Simulation summary

GaS (R3̄m, No. 166), ε_biax = +1.2% in the (0001) plane
functional: DFT-LDA
volume: 21.0 Å³/atom
measured: unstrained GaS (P63/mmc): volume 21.57 Å³/atom (diffraction)

Mo4AlS8 (F-43m)
functional: DFT-LDA
remark: doubtful: the smearing may have much effect on the result
magnetic moment: 0.00 μB/atom

InSe, two-dimensional crystal
functional: HSE06@PBE
ionization potential: 6.43 eV

face-centered cubic Mo
functional: GGA-PBEsol
remark: doubtful: the cell is unstable against strain in DFT
elastic constant C11: 128.5 GPa
elastic constant C12: 322.4 GPa
elastic constant C44: -2.49 GPa

Al₃Cu₂Ni (Fmm2, No. 42)
functional: LAK
remark: doubtful: it includes the strain energy of another functional's geometry
formation energy: -0.09 eV/atom

wurtzite AlP (P63mc)
functional: vdW-DF-C09
shear modulus (Hill average): 42.62 GPa
Young's modulus (Hill average): 109.1 GPa
elastic constant C11: 145.2 GPa
elastic constant C12: 58.12 GPa
elastic constant C13: 41.61 GPa

cubic BP
functional: PBE0@PBE
calculated band gap: 2.59 eV
measured: band gap 2.0 eV (zinc blende)

ordered Cs₀.₅Rb₀.₅PbBr₃ (P4/mmm, No. 123)
functional: GGA-PBEsol
formation energy: -1.38 eV/atom

chalcopyrite SnCdAs₂
functional: DFT-LDA
volume: 27.1 Å³/atom

HfY₂SiO₇ (Cm, No. 8), +1% [001] uniaxial strain, lateral dimensions fixed
functional: DFT-LDA
electron effective mass: 0.48 m_e

Sc2TaNbO8 (P2), +2.4% uniaxial strain along [100]
functional: DFT-LDA
calculated band gap: 3.64 eV

ordered Zr₀.₅Ti₀.₅S₂ (P2₁/m, No. 11)
functional: GGA-PBE
volume: 19.2 Å³/atom

Ag₃Co (Pmm2, No. 25), +3% [100] uniaxial strain
functional: PET-OMat-S (machine-learned potential)
volume: 16.4 Å³/atom

hexagonal CdTe (P6₃mc, No. 186), +1.5% [11̄00] uniaxial strain, lateral dimensions fixed
functional: PET-OMat-S+D3(BJ) (machine-learned potential)
remark: without LO-TO splitting
highest zone-center phonon: 145 cm-1
measured: unstrained CdTe (F-43m): highest zone-centre phonon 141 cm⁻¹ (Raman scattering)

GeSi₂ (C2/m, No. 12), ε_biax = +1.5% in the (001) plane
functional: GGA-PBEsol
lattice constant a: 13.12 Å
lattice constant b: 3.967 Å
lattice constant c: 5.468 Å
density: 3.329 g/cm³
mean distance to the nearest neighbour: 2.383 Å
shortest distance from Ge to its first shell of neighbours: 2.417 Å

ordered Ga₀.₅Al₁.₅O₃ (R3, No. 146), applied [112̄0]–[11̄00] shear of +4.5%
functional: MACE-MPA-0 (machine-learned potential)
energy relative to the unstrained cell: 7.566 meV/atom
shear stress: 5.964 GPa